{"compound": "cadmium chloride", "system": "2D form, +0.8% biaxial strain in its plane", "method": "PBE", "strain energy E_s [meV atom⁻¹]": 0.676, "mean normal membrane stress (tension positive) [N/m]": 0.299}
{"compound": "CoPt", "space_group": "Pm-3m", "method": "r²SCAN", "electronic density of states near the Fermi level (within about 0.2 eV) [states/eV per atom]": 0.769, "avg. Fermi velocity v_F [10⁵ m/s]": 4.567, "spin polarization near the Fermi level [%]": -77.22, "maximum site-projected spin moment [μB]": 2.200, "experiment": "CoPt (CuAuI type, P4/mmm): ordered moment 1.6 μB (for Co, atomically ordered)"}
{"compound": "TaSiC2", "space_group": "R3m", "method": "PET-OMat-S (machine-learned potential)", "elastic stiffness coefficient c44 [GPa]": 53.06, "Hill-averaged Poisson ratio": 0.302, "polycrystalline longitudinal sound velocity [km s⁻¹]": 6.308, "aggregate shear-wave velocity V_S [km s⁻¹]": 3.357, "Debye temperature from elastic constants [K]": 482.4}
{"compound": "ordered AlP0.5Sb0.5", "space_group": "F-43m, cubic", "method": "rSCAN", "calculated band-gap energy [eV]": 0.7}
{"compound": "MgGeSn2O6", "space_group": "R3", "method": "rev-vdW-DF2", "volume per atom [Å³ per atom]": 12}
{"compound": "Tl2TaNbO6", "space_group": "P4/mmm", "system": "+1% uniaxial strain along [110]", "method": "MACE-MPA-0+D3(BJ) (machine-learned potential)", "strain energy E_s [meV atom⁻¹]": 0.907, "σ (uniaxial, tension positive) [GPa]": 2.155}
{"compound": "AgTi3", "space_group": "Pm-3m, cubic", "system": "-2% biaxial strain in the (001) plane", "method": "PBEsol", "remark": "doubtful: differences from other cells or methods may come from unequal k-meshes, smearings or other settings", "maximum site-projected spin moment [μB]": 0.001}
{"compound": "ordered Si0.5Ge0.5", "space_group": "P6_3mc, hexagonal", "system": "-1.5% biaxial strain in the (0001) plane", "method": "LDA", "volume per atom [Å³ per atom]": 20}
{"compound": "TiGeO4", "space_group": "Pmmm, orthorhombic", "system": "-2% uniaxial strain along [100]", "method": "rigid-ion Morse (force field)", "strain energy E_s [meV atom⁻¹]": 5.445, "σ (uniaxial, tension positive) [GPa]": -8.927}
{"compound": "Mo3Nb3Ti2", "space_group": "Pmm2, orthorhombic", "system": "+2.4% biaxial strain in the (010) plane, other dimensions held", "method": "PBE", "electronic density of states near the Fermi level (within about 0.2 eV) [states/eV per atom]": 1.375, "strain energy E_s [meV atom⁻¹]": 20.91, "average in-plane stress (σ_xx + σ_yy)/2 (tensile > 0) [GPa]": 8.395}
{"compound": "TaBiP2Cl2", "space_group": "P-6m2, hexagonal", "method": "LDA", "electronic density of states near the Fermi level (within about 0.2 eV) [states/eV per atom]": 0.581}
{"compound": "ordered Sn0.5Si0.5O2", "space_group": "Pc, monoclinic", "system": "+2% biaxial strain in the (001) plane, other dimensions held", "method": "TPSS", "average electron effective mass [m_e]": 0.62}
{"compound": "GaS", "space_group": "R-3m", "method": "GW (G0W0 from PBE)", "calculated band-gap energy [eV]": 2.4, "experiment": "GaS (3-layer polytype, R-3m): band gap 2.55 eV (film, room-temperature photoluminescence)"}
{"compound": "SnPbSeTe", "space_group": "P4/mmm, tetragonal", "system": "-3% biaxial strain in the (001) plane, other dimensions held", "method": "vdW-DF2", "remark": "doubtful: the gap is so narrow that the bands may be crossed or inverted", "calculated E_g^dir [eV]": 0.063}
{"compound": "CrNiTe2", "space_group": "P-3m1", "system": "+3% uniaxial strain along [11-20]", "method": "r²SCAN", "remark": "doubtful", "net magnetization [μ_B/atom]": 0.6}
{"compound": "InLiCs2Br6", "space_group": "P4/mmm, tetragonal", "method": "PBE", "calculated band-gap energy [eV]": 0.4}
{"compound": "HfSeTe", "system": "2D form", "method": "r2SCAN+D3(BJ)-ATM", "average two-dimensional elastic modulus E_2D [N/m]": 62.12}
{"compound": "In2NSb", "space_group": "Pmn2_1, orthorhombic", "method": "PBE", "formation energy per atom [eV/atom]": 0.2}
{"compound": "WMo", "space_group": "Pmm2", "system": "-2.4% uniaxial strain along [010]", "method": "PBEsol", "calculated band-gap energy [eV]": 0.0}
{"compound": "ordered In0.5Al0.5P", "space_group": "P-4m2, tetragonal", "system": "-1% biaxial strain in the (001) plane", "method": "PBEsol", "length of lattice vector a [Å]": 3.970, "c lattice constant [Å]": 5.724, "ρ [g/cm³]": 3.751, "avg. NN distance r_NN [Å]": 2.413, "d_min(Al–first shell) [Å]": 2.377, "d_max from Al to its first coordination shell [Å]": 2.377}
{"compound": "SnSSe", "space_group": "P-3m1, trigonal", "method": "r2SCAN+rVV10", "remark": "without LO-TO splitting", "top zone-centre optical mode [cm^-1]": 333}
{"compound": "ordered Sc0.4Ga0.2Al0.4N", "space_group": "R-3m, rhombohedral", "system": "on the lattice of Sc2InAl2N5", "method": "PBEsol", "avg. NN distance r_NN [Å]": 2.160, "average Ga-site bond length (6 nearest neighbors) [Å]": 2.183}
{"compound": "CaPbO2", "space_group": "P-6m2, hexagonal", "method": "r2SCAN+D3(BJ)", "directionally averaged hole effective mass (harmonic mean) [m_e]": 0.837}
{"compound": "hafnium ditelluride", "space_group": "P-3m1, trigonal", "system": "+2.4% biaxial strain in the (0001) plane", "method": "PBE+D3(BJ)", "volume per atom [Å³ per atom]": 30}
{"compound": "V2TaNbSe8", "space_group": "C2/m", "method": "PBEsol", "electronic density of states near the Fermi level (within about 0.4 eV) [states/eV per atom]": 0.806}
{"compound": "Si3C2Ge", "space_group": "P63mc", "method": "PBEsol", "volume per atom [Å³ per atom]": 13}
{"compound": "sulphotsumoite (Bi3Te2S)", "method": "PBE+D3(BJ)", "elastic stiffness coefficient c44 [GPa]": 32.12}
{"compound": "InGaAl2N4", "space_group": "I-4", "system": "+1.2% uniaxial strain along [100]", "method": "LDA", "lowest zone-centre optic mode frequency (negative when imaginary) [cm^-1]": 179.5, "ε_∞ (isotropic average)": 5.526, "long-wavelength refractive index n_∞ averaged over polarisation directions": 2.351}
{"compound": "MoSSe", "space_group": "P-3m1, trigonal", "system": "-4.5% biaxial strain in the (0001) plane", "method": "LDA", "strain energy E_s [meV atom⁻¹]": 67.81, "average in-plane stress (σ_xx + σ_yy)/2 (tensile > 0) [GPa]": -14.06}
{"compound": "NiPdPtCo", "space_group": "Pmmm, orthorhombic", "method": "PBEsol", "net magnetization [μ_B/atom]": 0.9}
{"compound": "ScSbSeTe2", "system": "2D form", "method": "r²SCAN", "remark": "doubtful", "IP [eV]": 6.0}
{"compound": "ZnMnS2", "space_group": "Cm, monoclinic", "method": "r²SCAN", "maximum site-projected spin moment [μB]": 4.121}